Calculated properties

RbPt5Ge2 (110) surface in Immm, no. 71 | DFT-r2SCAN | work function Φ 3.86 eV
Sc2BiTe (110) surface in Pbcm, no. 57 | DFT-PBEsol | work function Φ 3.76 eV
KNa2GdBr6 in R3, no. 146 | an estimate of Ce³⁺'s light (PBEsol ΔSCF and a learned potential's force constants, scaled to measurement) | estimated Ce³⁺ 5d→4f emission energy 3.52 eV
CsHg3 in P63/mmc | r2SCAN+rVV10 | bulk modulus B_0 15 GPa
Y4As3 (01-15) surface in R-3m, no. 166 | DFT-r2SCAN | E_surf 0.82 J m⁻²
K2NiF4-type Ba2RuO4 in I4/mmm | DFT-r2SCAN | cell volume per atom 15.3 Å³ per atom
Sr3AlSb3 in Cmce, no. 64 | DFT (LDA) | cell volume per atom 32.2 Å³ per atom
Nb4ReAl3 in I4/mcm | DFT-r2SCAN | net magnetic moment μ 0.00 μB per atom
Ir2Cu in P-3m1, no. 164 | DFT-r2SCAN | net magnetic moment μ 0.00 μB per atom
LaIrSi-type BaPtAs (110) surface, slab: large | DFT-r2SCAN | r²SCAN adsorption energy of H -0.482 eV
Sr2Cu2In in R-3m, no. 166 | r2SCAN+rVV10 (remark: the magnetic order is undecided) | maximum local magnetic moment 0.01 μB | net magnetization 0.02 T | modulus of the electron spin polarization P(E_F) 16 %
ZrRh2Cu in P4/mmm, no. 123 | DFT-r2SCAN | net magnetic moment μ 0.00 μB per atom
La3NS3 in Pnma, (100) surface | r2SCAN+D4 | ionization potential (IP) 4.86 eV
Gd8Lu7IrO24 in P-1, no. 2 | DFT-HSE06 | crystallographic density D_x 9.37 g/cm3 | formation energy ΔE_cp relative to the most competing phases 68 meV per atom
FeCo6 (001) surface in I4/mmm, no. 139 | DFT-r2SCAN | work function Φ 3.98 eV
H10B2N2 in Pc, no. 7 | DFT-HSE06 | calculated band gap E_g 7.53 eV
K3Ta(O2)4 in I-42m | DFT-r2SCAN | self-trapped hole (STH) level above E_v 2.80 eV | energy gain upon hole self-trapping 1.25 eV | STH level depth on oxygen 2.80 eV
HfFe3Co8Ga4 in R-3m, no. 166 | DFT-r2SCAN | cell volume per atom 11.9 Å³ per atom
Nb3Ga2 (310) surface in P4/mbm, no. 127 | DFT-r2SCAN | work function Φ 4.24 eV
LaPt2Al3 in C2/m | DFT-r2SCAN | bulk modulus B_0 121 GPa
Cu4Ag in I4/m, no. 87 | DFT-r2SCAN | cell volume per atom 12.7 Å³ per atom
Nb4SiTe4 in Pbam, no. 55 | DFT-r2SCAN | crystallographic density D_x 5.99 g/cm3 | formation energy ΔE_cp relative to the most competing phases -122 meV per atom | cohesive energy E_c 5.11 eV per atom | electronic DOS g(E_F) 0.13 per eV per atom
Magnéli phase V5O9 | DFT-HSE06 | calculated minimum direct band gap 1.57 eV | crystallographic density D_x 4.67 g/cm3 | formation energy ΔE_cp relative to the most competing phases 12 meV per atom [experimental value: band gap 0.2 eV]
SrIr4Ga2Ge4 in I-42m, no. 121 | DFT-r2SCAN (remark: without spin-orbit coupling) | calculated band gap E_g 0.14 eV